B2 ruthenium aluminide (Pm-3m); optB88-vdW; DOS within ~0.2 eV of EF 0.833 states/eV per atom; Fermi velocity averaged over the Fermi surface 5.326 10⁵ m/s; G_Hill 101.8 GPa; Young's modulus E in the Hill approximation 260.2 GPa; elastic tensor component C11 303.9 GPa; elastic tensor component C12 140.6 GPa; vs lab value: shear modulus 106 GPa (polycrystal, experimental column of Table 8), Young's modulus 267 GPa
InAl2Sb3 (Imm2); DFT (r2SCAN); calculated smallest valence-to-conduction band gap at the same k-point 1.289 eV
CoNiBr4, ultrathin sheet; DFT (PBEsol) (remark: doubtful); magnetization M 0.81 μ_B/atom
orthorhombic iron diantimonide (Pnnm), -0.75% biaxial strain in the (010) plane; DFT (PBEsol); V/N 19.1 Å^3/atom; vs lab value: unstrained FeSb2 (Pnnm): volume 20.32 Å³/atom (diffraction)
monoclinic VPtTe4 (P2/m); rev-vdW-DF2; calculated VBM–CBM gap 0.00 eV
MgZnO2 (P3m1), +3% biaxial strain in the (0001) plane; DFT (LDA) (remark: without LO-TO splitting); highest optical phonon frequency at Γ 536 cm⁻¹
monoclinic Al3B5As8 (Cm); DFT (LDA); density ρ 4.499 g/cm³; nearest-neighbor distance averaged over all atoms 2.047 Å; unit-cell edge length a 12.67 Å; b-axis length 3.519 Å; unit-cell parameter c 12.16 Å; conventional unit cell angle β 91.16 degrees
tetragonal hafnium titanate (I-4m2), +2.4% biaxial strain in the (001) plane; DFT (PBEsol); V/N 12.8 Å^3/atom